Calculations on Mg2LaTaO6 (magnesium lanthanum tantalum oxide) (space group C2/m) with MACE-MPA-0+D3(BJ) (machine-learned potential) yield a volume of 13.5 Å³/atom.

With PBE, we obtain for the Sc-Cu compound ScCu2 (space group I4/mmm) a density of states within about 0.2 eV of the Fermi level of 0.398 states/eV per atom and a mean Fermi velocity of 5.054 10⁵ m/s.

With PBEsol, we obtain for a two-dimensional crystal of NdLaBr4 (neodymium lanthanum bromide) (ε_biax = +1.5% in plane) a net magnetic moment of 0.70 μB/atom.

Calculations on ordered Ba0.5Sr0.5TaO3 (space group Amm2) (under uniaxial strain of +0.8% in the [100] direction) with PET-MAD-S 1.6 (machine-learned potential) yield a volume of 13.4 Å³/atom.

With AM05, we obtain for 4H-SiC a calculated band gap of 2.13 eV. When it is measured, the band gap is 3.27 eV (4H, indirect).

With SevenNet-0 (machine-learned potential), we obtain for InNa3O2 (indium sodium oxide) (space group Pmmm) a bulk modulus of 33 GPa.

With PBEsol, we obtain for Ta3NbRu4 (space group Pmmm) a formation energy of -0.27 eV/atom.

Calculations on Na2ZnGeO4 (space group P-3m1) with PET-OMat-S (machine-learned potential) (remark: without LO-TO splitting) yield a highest zone-center phonon frequency of 548 cm-1.

With PBE, we obtain for TiCoIrAl (space group Pmmm) (+2% biaxial strain in the (010) plane) a lattice constant a of 3.365 Å, a lattice constant b of 3.960 Å, a lattice constant c of 4.158 Å, a density of 9.770 g/cm³, a mean distance to the nearest neighbour of 2.598 Å and a shortest distance from Al to its first shell of neighbours of 2.598 Å.

Calculations on the Fe-Pt-Pd compound FePt2Pd (space group Pmmm) (using the FePt2Ni cell parameters) with PBEsol yield a density of states within about 0.2 eV of the Fermi level of 0.995 states/eV per atom, a mean Fermi velocity of 3.623 10⁵ m/s, a spin polarisation near the Fermi level of 6.32 % and a largest spin moment on one atom of 2.849 μB.

Calculations on CaCN2 (space group R-3m) (+2.4% uniaxial strain along [11-20]) with PBE yield a lowest optical phonon at the zone centre (negative if imaginary) of 224.4 cm⁻¹, a mean electronic relative permittivity of 3.322 and a long-wavelength refractive index (mean over directions) of 1.823.

Calculations on TiSiC2 (space group P63mc) ((11-20) biaxial strain, ε = -0.8%) with PBE (remark: without LO-TO splitting) yield a highest zone-center phonon frequency of 796 cm-1.

Calculations on scheelite LuVO4 with PBE (remark: doubtful: it includes the strain energy of another functional's geometry) yield a formation energy of -2.88 eV/atom.

Calculations on TiAsCl (space group P3m1) ((0001) biaxial strain, ε = -0.5%) with PBEsol0 yield a calculated band gap of 1.75 eV.

Calculations on Ti2Nb3CrN6 (titanium niobium chromium nitride) (space group P3m1) with PET-OMat-S (machine-learned potential) yield a shear modulus (Hill average) of 116.8 GPa, a Young's modulus (Hill average) of 304.0 GPa, an elastic constant C11 of 418.6 GPa, an elastic constant C12 of 157.4 GPa, an elastic constant C13 of 196.8 GPa and an elastic constant C33 of 354.9 GPa.

With MACE-MPA-0 (machine-learned potential), we obtain for the Mn-Fe-Ni compound MnFe5Ni6 (space group P4/mmm) a lowest optical phonon at the zone centre (negative if imaginary) of 55.73 cm⁻¹.

Calculations on TaMo2CrN4 (space group P-6m2) with PBEsol yield a formation energy of -0.78 eV/atom.

Calculations on the Ti-Mo-Co-Al compound TiMoCo2Al4 (space group Pmm2) with EAM (force field) yield a bulk modulus of 102 GPa.

Calculations on ordered HgBr0.5I0.5 (space group I4mm) ((110) biaxial strain, ε = +1%) with LDA yield a mean electron effective mass of 0.23 m_e.

With SevenNet-0 (machine-learned potential), we obtain for La3Ir4Fe4B6 (lanthanum iridium iron boride) (space group Fmm2) a shear modulus (Hill average) of 54.35 GPa, a Young's modulus (Hill average) of 148.1 GPa, a Poisson's ratio (Hill average) of 0.362, a longitudinal speed of sound in a polycrystal of 4.845 km/s, a transverse speed of sound in a polycrystal of 2.252 km/s and an elastic Debye temperature of 317.6 K.

Calculations on the Cu-In compound Cu4In (space group P-6m2) with PBE+D4 yield a density of states within about 0.2 eV of the Fermi level of 0.280 states/eV per atom.

With PBE, we obtain for Cd3Pb (space group R-3m) a volume of 25.5 Å³/atom.

Calculations on ordered ZnS0.5Se0.25Te0.25 (space group Pmm2) ((010) biaxial strain, ε = -1%) with MACE-MPA-0 (machine-learned potential) yield an energy relative to the unstrained cell of 1.516 meV/atom and a mean in-plane stress, positive in tension of -1.048 GPa.

Calculations on orthorhombic tridymite (SiO2) (space group C2221) (under uniaxial strain of +1.5% in the [010] direction) with PBEsol yield a lowest optical phonon at the zone centre (negative if imaginary) of 46.18 cm⁻¹, a mean electronic relative permittivity of 2.202 and a long-wavelength refractive index (mean over directions) of 1.484. When unstrained SiO2 (amorphous) is measured, the electronic permittivity is 2.25. When unstrained SiO2 (quartz, P3121) is measured, the refractive index is 1.55 (rounded).

Calculations on MnFeNiO4 (space group Imma) with PBEsol yield a lattice constant a of 5.820 Å, a lattice constant b of 5.823 Å, a lattice constant c of 8.136 Å, a density of 5.624 g/cm³, a mean distance to the nearest neighbour of 1.911 Å and a shortest distance from Fe to its first shell of neighbours of 1.880 Å.

Calculations on CdNiGe2O4 (space group Cm) with rev-vdW-DF2 yield a density of 6.383 g/cm³, a mean distance to the nearest neighbour of 1.950 Å, a lattice constant a of 4.736 Å, a lattice constant b of 4.278 Å, a lattice constant c of 9.774 Å and a β of the conventional cell of 92.03 °.

Calculations on MgHf2O5 (magnesium hafnium oxide) (space group Cmcm) (uniaxial ε_[010] = -2.4%, ε⊥ = 0) with r2SCAN yield a calculated band gap of 5.58 eV.

With PET-MAD-S 1.6 (machine-learned potential), we obtain for hexagonal Co2Ge a volume of 11.1 Å³/atom.

Calculations on PtPdSi2 (platinum palladium silicide) (space group P21/m) with PET-OMat-S (machine-learned potential) yield a bulk modulus of 157 GPa.

With PBE, we obtain for hcp Co (space group P63/mmc) a net magnetic moment of 1.57 μB/atom. In the lab, it shows a saturation moment per atom of 1.7 μB (bulk).

With MACE-MPA-0 (machine-learned potential), we obtain for KCu2VSe4 (space group Ama2) (-3% biaxial strain in the (100) plane) a volume of 25.1 Å³/atom. As measured, unstrained KCu2VSe4 (Ama2) has a volume of 24.37 Å³/atom (293 K, diffraction).

With PBE, we obtain for LaAgSeTe (space group P21/c) (remark: without LO-TO splitting) a highest zone-center phonon frequency of 165 cm-1.